Crystal; Space group; System; Functional; Remark; Result; measured
Al1 Ir1 Nb1 Ti1; F-43m; -; DFT (PBEsol); not the ground state; "density of states within about 0.2 eV of the Fermi level 1.055 states/eV per atom; mean Fermi velocity 2.524 10⁵ m/s; spin polarisation near the Fermi level -0.74 %; largest spin moment on one atom 1.202 μB"; -
Ca1 Cd1 I2 O2 Pb1; Cm; -; MACE-MPA-0+D3(BJ) (machine-learned potential); -; volume 24.5 Å³ per atom; -
Sc1 Sn1 Te1; P4/nmm; under 1 GPa; r2SCAN-L; -; volume 24.9 Å³ per atom; -
I3 Li6 N1; P-3m1; -; DFT (PBEsol); -; static permittivity 17.8; -
F6 Ge1 Li2; P-31m; lattice parameters set to Li2SnF6 values; r2SCAN meta-GGA; doubtful: two programs disagree under PBEsol; static permittivity 10.6; -
ordered La3As1.5P0.5; Cm; +1.5% [100] uniaxial strain; DFT (PBEsol); without LO-TO splitting; top optical phonon 252 cm⁻¹; -
C1 Sc2 Se1; P63/mmc; -; DFT (PBEsol); -; energy of formation -1.25 eV per atom; -
ordered Mg0.5Cd0.5S; P-4m2; -; r2SCAN meta-GGA; -; volume 24.0 Å³ per atom; -
Cu3 Ge1 La4; Pmm2; -; optB88-vdW; -; density of states within about 0.4 eV of the Fermi level 1.052 states/eV per atom; -
K1 O3 Ta1; Pm-3m; -1.2% [001] uniaxial strain; HSE06 hybrid DFT; -; calculated band gap 3.56 eV; unstrained K1 O3 Ta1 (cubic perovskite, Pm-3m): band gap 3.57 eV (electroreflectance)
Hf2SiAsTe2; P-4m2; -; HSE12s; -; density of states within about 0.4 eV of the Fermi level 0.202 states/eV per atom; -
ordered Hf0.25Zr0.5Ti0.25O2; P-42m; -1% equibiaxial strain in (100); GW (G₀W₀@r2SCAN); -; calculated smallest direct gap 5.397 eV; -
tetragonal zircon BiVO4; I41/amd; -0.8% [100] uniaxial strain; HSE06 hybrid DFT; without LO-TO splitting; top optical phonon 907 cm⁻¹; unstrained BiVO4 (I41/amd): highest zone-centre phonon 858 cm⁻¹ (Raman)
Mg3 Zr2; R-3m; +2% equibiaxial strain in (0001); EAM (force field); without LO-TO splitting; top optical phonon 270 cm⁻¹; -
Pd3 Si2; R-3m; -; HSE06 hybrid DFT; -; volume 14.3 Å³ per atom; -
B1 Lu1 S3; C2/m; lattice parameters set to LaBS3 values; DFT (PBEsol); -; static permittivity 19.9; -
As1 Ga4 N1 P1 Sb1; I-4; -; WC; doubtful: it includes the strain energy of another functional's geometry; energy of mixing from Ga4NP2As and Ga4NSb2As in the I-42m structure 9.904 meV/atom; -
Cd4 La1 Y1; F-43m; lattice parameters set to Mg4LaY values; HSEsol; -; density of states within about 0.2 eV of the Fermi level 0.639 states/eV per atom; -
Ge; Cmcm; -; DFT (PBEsol); doubtful: the gap is so narrow that the bands may be crossed or inverted; calculated band gap 0.12 eV; -
B8 Lu3 Sc1; P6/mmm; -; DFT (PBEsol); -; "density of states within about 0.4 eV of the Fermi level 0.288 states/eV per atom; shear modulus (Hill average) 188.2 GPa; Young's modulus (Hill average) 424.5 GPa; elastic constant C11 464.4 GPa; elastic constant C12 47.56 GPa; elastic constant C13 81.77 GPa"; -
Al1 In2 Zr1; I-4m2; -; DFT (PBEsol); -; lowest optical phonon at the zone centre (negative if imaginary) 77.21 cm⁻¹; -
As6 B7 N1; I-4m2; -; PET-OMat-S (machine-learned potential); -; energy of formation 0.09 eV per atom; -
Ag1 Cu1 Si1 Te4 Zn1; I-4; -; DFT (PBEsol); -; bulk modulus 55 GPa; -
F1 H1 O1; P212121; -; SCAN+rVV10; -; calculated band gap 3.98 eV; -
C1 N1 V1 W1; P3m1; -; rev-vdW-DF2; doubtful: it includes the strain energy of another functional's geometry; energy of formation -0.72 eV per atom; -
ordered AlAs0.75Sb0.25; Pmm2; (001) plane strained biaxially by +1%, remaining dimensions unchanged; r2SCAN meta-GGA; -; "energy relative to the unstrained cell 2.361 meV/atom; mean in-plane stress, positive in tension 1.525 GPa"; -
ordered Mg0.5Cd0.5Se0.75Te0.25; Pm; -; SCAN; -; hole mass (harmonic mean over directions) 0.354 m_e; -
N8 Si5 Zr1; F-43m; -; HSE06+BSE; -; refractive index at 589 nm with excitons 2.507; -
Cd2MgZn3Te6; P1; -; SevenNet-0 (machine-learned potential); -; bulk modulus 37 GPa; -
Ba4Po3S; Pm-3m; -; PET-MAD-S 1.6 (machine-learned potential); -; volume 42.9 Å³ per atom; -
Ir5 Pt1; Cmmm; -1% equibiaxial strain in (001); PET-MAD-S 1.6 (machine-learned potential); -; "energy relative to the unstrained cell 4.704 meV/atom; mean in-plane stress, positive in tension -5.309 GPa"; -
Hf1 Ru3 Zr2; P4/mmm; -3% [001] uniaxial strain; r2SCAN meta-GGA; without LO-TO splitting; top optical phonon 279 cm⁻¹; -